Measurements on unstrained NiO (R-3m) find a band gap of 4.0 eV (powder, O K-edge x-ray emission and absorption). At the HSE06 level, NiO (space group P4₂/mmc) (-2% [100] uniaxial strain) shows a calculated smallest direct gap of 2.232 eV.

At the r2SCAN level, B2NP (space group P3m1) shows a calculated smallest direct gap of 1.118 eV.

According to HSE06@PBE, ordered Mg₀.₇₅Zn₀.₂₅Te₀.₈₇₅Se₀.₁₂₅ (space group Imm2) (-0.75% equibiaxial strain in (001)) has a calculated smallest direct gap of 1.113 eV.

Measurements on unstrained Zn3P2 (P42/nmc) find a band gap of 1.5 eV (300 K, direct). At the HSE06@PBE level, α-Zn3P2 (space group P42/nmc) (+1.6% biaxial strain in the (001) plane) shows a calculated smallest direct gap of 0.815 eV.